DFT results

Task: estimate the r²SCAN result for Cu4GeO4 (P4/mmm).
Answer: ρ 5.49 g/cm^3, decomposition energy (negative if stable) 323 meV/atom, cohesion energy 4.05 eV/atom and DOS(EF) 0.34 per eV per atom

Task: estimate the r2SCAN+U result for Cu3O2 (copper oxide) (I41/amd) (remark: not an altermagnet).
Answer: maximum spin polarization of the current over all directions 0.00 %, largest altermagnetic band splitting 0.00 eV and average altermagnetic (AM) splitting of opposite-spin bands 0.000 eV

Task: estimate the r2SCAN+rVV10 result for Pd3InAs3 (P63/mmc).
Answer: cell volume per atom 18.8 Å^3/atom

Task: estimate the r2SCAN+U result for ZnCoO2 (Pmn21).
Answer: ρ 5.46 g/cm^3 and decomposition energy (negative if stable) 4 meV/atom

Task: estimate the r²SCAN result for Ba2CuCoN2 (barium copper cobalt nitride) (Cmcm).
Answer: ρ 5.59 g/cm^3, decomposition energy (negative if stable) 21 meV/atom, cohesion energy 4.21 eV/atom and DOS(EF) 0.04 per eV per atom

Q: What does r²SCAN give for Y3O4 (yttrium oxide) (C2/c)?
A: The calculated minimum direct energy gap is 1.36 eV.

Task: estimate the r²SCAN result for RbNbO3 (R-3c).
Answer: ρ 4.62 g/cm^3, decomposition energy (negative if stable) 9 meV/atom and cohesion energy 5.86 eV/atom

Task: estimate the HSE06 result for Mg2ScCr3O6(CO3)2 (P1).
Answer: calculated Eg 4.37 eV

Task: estimate the r²SCAN result for a (001) slab of Cr5B3 (chromium boride) (I4/mcm) (spin-unpolarized).
Answer: E_surf 3.61 J m⁻²

Task: estimate the G₀W₀@r2SCAN, before the exciton result for BeB2O4 (R-3).
Answer: calculated fundamental gap from G0W0 without electron–hole interaction 10.95 eV

Q: What does r²SCAN give for a (103) slab of MnGaAl2As4 (manganese gallium aluminum arsenide) (I-42m)?
A: The workfunction is 5.19 eV.

Task: estimate the r²SCAN result for W4Ge3 (tungsten germanide) (P4/nmm).
Answer: cell volume per atom 15.3 Å^3/atom

Q: What does TASK give for P2SeS4 (C2)?
A: The calculated TASK lowest direct band gap minus fundamental band gap is 0.09 eV.

Task: estimate the r²SCAN result for GeO2 (I41/amd).
Answer: calculated Eg 3.29 eV
Experimentally, GeO2 (rutile, P42/mnm) has a band gap of 4.6 eV (single crystal, spectroscopic ellipsometry).

Q: What does r²SCAN give for intermetallic FeNi4Sn4 (P63/mmc)?
A: The net magnetization is 0.00 μB per atom.

Q: What does r²SCAN give for Mo3Co4Si5 (molybdenum cobalt silicide) (Pmm2)?
A: The enthalpy of formation is -0.25 eV/atom.

Task: estimate the r²SCAN result for Cu2Ti2O5 (copper titanium oxide) (P-1).
Answer: ρ 4.71 g/cm^3, decomposition energy (negative if stable) 68 meV/atom and cohesion energy 5.81 eV/atom

Q: What does r²SCAN give for Na5Ni5Al8O24 (Amm2)?
A: The ρ is 3.85 g/cm^3, the decomposition energy (negative if stable) is 98 meV/atom, the cohesion energy is 5.18 eV/atom and the DOS(EF) is 0.20 per eV per atom.

Q: What does r²SCAN give for a (210) slab of intermetallic FeCo2Zn (Fm-3m)?
A: The workfunction is 4.35 eV.

Task: estimate the r²SCAN result for a (010) slab of intermetallic RuCuZn2 (Cmcm).
Answer: E_surf 1.65 J m⁻²

Q: What does r2SCAN+rVV10 give for V3Te2Se (Pmmn)?
A: The calculated Eg is 0.15 eV.

Q: What does r²SCAN give for the (001) surface of Nb4V12SiB9 (P4/mcc)?
A: The E_surf is 3.02 J m⁻².

Task: estimate the r2SCAN+U result for Ba2MnF7 (C2/c) (remark: the magnetic order is undecided).
Answer: net magnetization 0.40 μB per atom

Q: What does r2SCAN+U give for Ca2FeMoO6 (calcium iron molybdenum oxide) (P-1)?
A: The ρ is 4.68 g/cm^3 and the decomposition energy (negative if stable) is 25 meV/atom.